Calculated properties

Formula; Symmetry; Case; Method; Remark; Result; measured
ScTaV2Re2; Imm2; -; PBEsol; -; volume 15.8 Å3/atom; -
willemite-II silicon nitride; -; +2.4% uniaxial strain along [001], other dimensions held; HSE06@PBE; -; calculated lowest direct bandgap 5.619 eV; unstrained Si3N4 (cubic spinel, Fd-3m): band gap = 4.8 eV (powder, soft X-ray absorption and emission spectroscopy)
ordered Ge0.5Si0.5O2; P21, monoclinic; -; PBE; doubtful; average nearest-neighbour interatomic distance 1.658 angstrom; -
ordered Ni3Ga0.5Al0.5; P4/mmm, tetragonal; -1% biaxial strain in the (001) plane; PBEsol; -; "average DOS within approximately ±0.2 eV of the Fermi level 0.915 states/eV per atom; spin polarization around the Fermi energy -39.52 %; maximum atom-resolved spin moment 0.246 Bohr magnetons; elastic strain energy 1.727 meV/atom; mean biaxial stress (tension positive) -2.313 GPa"; -
Cu3AuGe4; P2/m, monoclinic; +3% uniaxial strain along [100]; PET-OMat-S (machine-learned potential); -; "elastic strain energy 4.882 meV/atom; uniaxial stress (+ tensile, − compressive) 2.975 GPa"; -
IrRuNa4O6; C2, monoclinic; at 4 GPa; PBE0@PBE; -; net magnetic moment μ 0.25 Bohr magnetons per atom; -
vacancy-ordered double perovskite rubidium hexachlorotellurate; -; -; PBEsol; -; volume 29.5 Å3/atom; volume = 29.66 Å³/atom (diffraction)
ordered NbMoS2.5Se1.5; P3m1, trigonal; -; PBE+D3(BJ); doubtful; average DOS within approximately ±0.4 eV of the Fermi level 0.384 states/eV per atom; -
ReMo3S8; Imm2, orthorhombic; -; GFN1-xTB (tight binding); doubtful: it relaxed to a cell whose proportions differ from the given one's by over 8%; bulk modulus K 52 GPa; -
Ir3La; R-3m, rhombohedral; +3% uniaxial strain along [1-100]; r2SCAN+rVV10; doubtful: the cells may differ in a second way, such as a distortion that only some of them made, so their differences needn't come from the stated change; average DOS within approximately ±0.4 eV of the Fermi level 0.828 states/eV per atom; -
LaSO; Cmce, orthorhombic; +1.5% uniaxial strain along [100]; PBEsol; -; lowest optical-branch frequency at the BZ center (negative for an imaginary mode) 40.93 cm-1; -
lead zirconate; Pm-3m, cubic; -; LDA; doubtful; volume 13.9 Å3/atom; PbZrO3 (Pbam): volume = 14.27 Å³/atom (100 K, diffraction)